Compound & Symmetry & Functional & Atomic volume [A^3/atom] & lab value \\
\hline
Al$_{2}$CuAgS$_{4}$ & #121 & DFT-HSE06 & 20 & - \\
CeTe & #225 & DFT-r2SCAN & 33 & volume = 31.95 Å³/atom (diffraction) \\
Bi$_{8}$S$_{3}$ & #166 & r2SCAN+rVV10 & 31 & - \\
SnCd$_{3}$K$_{2}$As$_{4}$ & #8 & r2SCAN+rVV10 & 27 & - \\
changchengite (IrBiS) & - & DFT-HSE06 & 19 & - \\
PdTiGe & #189 & DFT-r2SCAN & 16 & volume = 15.52 Å³/atom (293 K, diffraction) \\
NbCoO$_{4}$ & #12 & DFT-r2SCAN & 12 & volume = 11.76 Å³/atom (diffraction) \\
IrKAs & #129 & rev-vdW-DF2 & 28 & - \\
NiZrSb & #62 & DFT-r2SCAN & 18 & - \\
ordered In$_{0.75}$Ga$_{0.25}$Te & #121 & r2SCAN+rVV10 & 31 & - \\
Ag$_{3}$Cs$_{3}$As$_{2}$ & #166 & DFT-r2SCAN & 33 & - \\
Mo$_{2}$Cu$_{3}$O$_{9}$ & #62 & r2SCAN+U & 14 & volume = 13.74 Å³/atom (diffraction) \\
MgSr$_{3}$O$_{4}$ & #38 & DFT-r2SCAN & 16 & - \\
Ir$_{2}$B$_{3}$ & #194 & DFT-r2SCAN & 10 & - \\
SnRuAu$_{2}$ & #123 & DFT-r2SCAN & 17 & - \\
Mg2ScSbO6 & R3 & DFT-r2SCAN & 11 & - \\
Mo$_{2}$Si & #140 & DFT-r2SCAN & 14 & - \\
In$_{2}$TeS$_{4}$ & #87 & DFT-r2SCAN & 27 & - \\
PbRh$_{2}$Sc & #225 & DFT-r2SCAN & 17 & - \\
NiTh$_{2}$Si$_{2}$ & #12 & DFT-r2SCAN & 22 & - \\
CoAs$_{2}$O$_{6}$ & #162 & r2SCAN+U+rVV10 & 10 & - \\
PbTe$_{2}$ & #140 & r2SCAN+rVV10 & 33 & - \\
GeTe3 & Pmm2 & DFT-r2SCAN & 31 & - \\
VInF$_{4}$ & #15 & r2SCAN+U & 15 & - \\
rock-salt ScBi & Fm-3m & DFT-r2SCAN & 27 & - \\
RaF$_{2}$ & #225 & r2SCAN+rVV10 & 21 & volume = 21.52 Å³/atom (diffraction) \\
Heusler Co2FeGe & Fm-3m & DFT-r2SCAN & 12 & - \\
B6O & R-3m & DFT-r2SCAN & 7 & volume = 7.37 Å³/atom (diffraction) \\
TeS2 & R-3m & r2SCAN+rVV10 & 25 & - \\
V$_{3}$TiO$_{9}$ & #9 & DFT-HSE06 & 16 & - \\
monoclinic Na3YCl6 & P21/c & r2SCAN+rVV10 & 24 & volume = 25.23 Å³/atom (293 K, diffraction) \\
NaPF$_{6}$ & #225 & DFT-r2SCAN & 15 & volume = 13.79 Å³/atom (diffraction) \\